We ran DFT (r2SCAN) on In6PSb5 (space group C222) and found that its longest distance from P to its first shell of neighbours is 2.613 Å.
We ran PBEsol+SOC on PtNi5 (space group P-6m2) (-0.75% biaxial strain in the (0001) plane) and found that its density of states within about 0.2 eV of the Fermi level is 2.020 states/eV per atom, its largest spin moment on one atom is 0.680 μB and its largest orbital moment on one atom, in size is 0.062 μB.
When BeC2 (space group P42/mnm) is calculated with evGW0@r²SCAN, the calculated band gap is 3.22 eV.
When BaZn2 (space group P6/mmm) is calculated with DFT-PBEsol, the resistivity from phonons at 300 K (in the basal plane) is 31.14 μΩ cm, the resistivity from phonons at 300 K (along c) is 36.90 μΩ cm, the electron-phonon coupling constant λ is 0.593 and the electrons' mean free path at 300 K is 4.959 nm.
When Ag3TeF (space group R3) is calculated with r²SCAN+D3(BJ) (remark: doubtful), the mean electronic relative permittivity is 8.415 and the long-wavelength refractive index (mean over directions) is 2.901.
We ran AM05 on InZnNb4Hf4 (space group Cmmm) (remark: doubtful: it includes the strain energy of another functional's geometry) and found that its energy of mixing from Hf2Nb2In and Hf2Nb2Zn in the I4/mmm structure is 10.24 meV/atom.
We ran DFT-PBEsol on HgCd2Mg2SeTe4 (space group Cm) and found that its lowest optical phonon at the zone centre (negative if imaginary) is 22.54 cm⁻¹.
As measured, IrAs2 (P21/c) has an optical gap of 1.0 eV (arsenopyrite type, powder, 298 K, approximate value, diffuse reflectance). When iridarsenite (IrAs2) is calculated with B1WC, the calculated band gap is 1.55 eV.
We ran DFT (LDA) on Zr2SSe2Te (space group P3m1) and found that its density of states within about 0.2 eV of the Fermi level is 0.225 states/eV per atom.
When ZrSe3 (space group P21/m) ((001) in-plane biaxial strain of +3%) is calculated with HSE03+SOC, the calculated smallest direct gap is 1.362 eV.
We ran PBEsol+SOC on Mg2La3Ag (space group P4/mmm) and found that its density of states within about 0.2 eV of the Fermi level is 1.098 states/eV per atom.
We ran DFT-PBEsol on AlGa2In3P2As4 (space group P1) and found that its hole mass (harmonic mean over directions) is 0.135 m_e, its shear modulus (Hill average) is 34.54 GPa, its Young's modulus (Hill average) is 88.21 GPa, its highest zone-centre vibration of the computed cell is 389.3 cm⁻¹, its energy of mixing from Ga5AlP2As4 and In5AlP2As4 in the R3 structure is 7.358 meV/atom and its Poisson's ratio (Hill average) is 0.277.
We ran hybrid DFT (HSE06) on SnZrHf2Se4S4 (space group C2/m) (remark: doubtful: it includes the strain energy of another functional's geometry) and found that its energy of formation is -1.28 eV/atom.
We ran DFT (r2SCAN) on GaCuSeTe (space group I212121) and found that its volume is 24.5 Å³/atom.
When SnZr2S6 (space group C2/m) is calculated with rVV10, the bulk modulus is 36 GPa.
When ScCdAsSe (space group R3m) is calculated with PBEsol0, the calculated band gap is 3.06 eV.
When HfSnTe3S (space group P-1) is calculated with r²SCAN+D3(BJ), the density of states within about 0.4 eV of the Fermi level is 0.370 states/eV per atom and the energy of mixing from HfSnS4 and HfSnTe4 in the C2/m structure is 10 meV/atom.
We ran SCAN0 on GaPt2Zr2Sb (space group I-42d) (at p = 2 GPa) and found that its calculated smallest direct gap is 2.279 eV.
We ran DFT-PBEsol on GaInLi2Se2Te2 (space group C2) and found that its lowest optical phonon at the zone centre (negative if imaginary) is 51.15 cm⁻¹.
When ScPS2Se2 (space group C2) is calculated with DFT-PBEsol, the transverse speed of sound in a polycrystal is 2.101 km/s and the elastic Debye temperature is 241.7 K.
When PtScLaSi2 (space group I-4m2) is calculated with HSE12s+SOC, the density of states within about 0.2 eV of the Fermi level is 0.227 states/eV per atom.
When Te2O2I7F (space group P1) is calculated with rVV10 (remark: doubtful), the mean electron mass is 0.66 m_e.
We ran SCAN+rVV10 on AuNa4RbP2 (space group R-3m) and found that its hole mass (harmonic mean over directions) is 0.614 m_e.
When Ga2MgSe2Te2 (space group C2) ((100) in-plane biaxial strain of -1%) is calculated with hybrid DFT (HSE06), the calculated band gap is 2.37 eV.
In experiments on RuV (Pm-3m), the volume is 13.37 Å³/atom (diffraction). We ran LAK on B2 RuV and found that its volume is 13.9 Å³/atom.
When VAlGaInAs4 (space group Pm) is calculated with hybrid DFT (HSE06), the energy of formation is -0.43 eV/atom.
When La3Te2S (space group P-3m1) (at p = 6 GPa) is calculated with DFT (r2SCAN), the density of states within about 0.2 eV of the Fermi level is 0.612 states/eV per atom, the Drude plasma energy (in the basal plane) is 3.859 eV, the resistivity times mean free path, ρλ (mean over directions) is 17.11 10⁻¹⁶ Ω m², the resistivity times mean free path, ρλ (in the basal plane) is 18.56 10⁻¹⁶ Ω m² and the resistivity times mean free path, ρλ (along c) is 14.80 10⁻¹⁶ Ω m².
We ran PET-OMAD-S+D3(BJ) (machine-learned potential) on SrBa2Cl6 (space group P-62m) (+1.5% shear, axes [1-100] and [0001]) and found that its energy relative to the unstrained cell is 0.412 meV/atom and its shear stress is 0.342 GPa.
We ran MACE-MPA-0 (machine-learned potential) on La2P (space group I41/amd) and found that its shear modulus (Hill average) is 20.33 GPa, its Young's modulus (Hill average) is 51.94 GPa, its elastic constant C11 is 106.1 GPa, its elastic constant C12 is 15.68 GPa, its elastic constant C13 is 19.54 GPa and its elastic constant C33 is 48.65 GPa.
When NiO2F2 (space group P-1) is calculated with DFT (r2SCAN), the calculated smallest direct gap is 1.026 eV.
We ran DSH+SOC on half-Heusler PtTiGe ((110) in-plane biaxial strain of +1.5%) and found that its calculated band gap is 1.21 eV.
When Al2PSb (space group R3m) (at p = 4 GPa) is calculated with DFT (r2SCAN), the volume is 23.5 Å³/atom.